DFT results

In4NAs3 (space group R3m, no. 160), +2.4% isotropic strain within the (10-10) plane
functional: GFN1-xTB (tight binding)
strain energy: 6.520 meV atom⁻¹
average in-plane stress (tensile positive): 1.703 GPa

Ag2CuIn (space group P-6m2), at 4 GPa
functional: r2SCAN+rVV10
remark: doubtful
DOS within ~0.2 eV of EF: 0.222 states/eV per atom

TlI, 2D sheet
functional: r2SCAN+rVV10
remark: doubtful: two programs disagree under rev-vdW-DF2
thickness t measured between outermost atomic centres: 3.529 angstrom

KNaFeF4 (space group I4mm)
functional: LDA
largest local spin magnetic moment μ_spin: 3.486 Bohr magnetons

CdNi2Br6, 2D sheet, -1% in-plane uniaxial strain perpendicular to the shortest lattice vector
functional: MACE-MPA-0 (machine-learned potential)
strain energy: 0.433 meV atom⁻¹
uniaxial membrane stress (negative in compression): -0.327 N/m

Mg2Cd3Zn3O8 (space group P3m1, no. 156)
functional: MACE-MPA-0 (machine-learned potential)
atomic volume: 14.0 Å³ per atom

Pt2Al3 (space group P-3m1)
functional: PW91
DOS within ~0.2 eV of EF: 0.174 states/eV per atom

NbSnS4, 2D sheet
functional: WC
DOS within ~0.2 eV of EF: 0.445 states/eV per atom

BaSrTi2O6 (space group Amm2, no. 38)
functional: rev-vdW-DF2
theoretical electronic band gap: 1.98 eV
experiment: Ba0.5Sr0.5TiO3 (alloy, Pm-3m): optical gap 3.96 eV (film)

ordered GaAs0.875P0.125 (space group P3m1, no. 156)
functional: GFN1-xTB (tight binding)
frequency of the lowest Γ-point optical mode (negative values denote imaginary frequencies): 26.25 cm^-1

cubic NaTaO3
functional: GGA-PBEsol
remark: doubtful
harmonic average of the effective mass of holes over crystal directions: 1.581 m_e

SiGe (space group Pmma), +3.6% shear strain between [010] and [100]
functional: MACE-MPA-0 (machine-learned potential)
remark: without LO-TO splitting
top zone-centre optical mode: 413 cm^-1
experiment: Si0.5Ge0.5 (diamond-type random alloy, Fd-3m): highest zone-centre phonon 490 cm⁻¹ (film, 300 K, Raman scattering)

Ru4Ir (space group P-3m1, no. 164), uniaxial strain ε = -1% along [0001]
functional: LDA
DOS within ~0.2 eV of EF: 0.819 states/eV per atom

InGaPAs (space group R3m, no. 160), -1% isotropic strain within the (0001) plane
functional: GGA-PBE
strain energy: 2.235 meV atom⁻¹
average in-plane stress (tensile positive): -1.382 GPa

WMoN2 (space group Pnnm), +1.6% biaxial strain in the (001) plane
functional: GGA-PBE
atomic volume: 10.4 Å³ per atom

MoNbCN (space group R3m, no. 160)
functional: r²SCAN
enthalpy of formation: -0.56 eV per atom